{"compound": "L12 ZrIr3", "space_group": "Pm-3m", "measured": "volume = 15.29 Å³/atom (diffraction)", "method": "DFT-r2SCAN", "atomic volume [A^3/atom]": 15.5}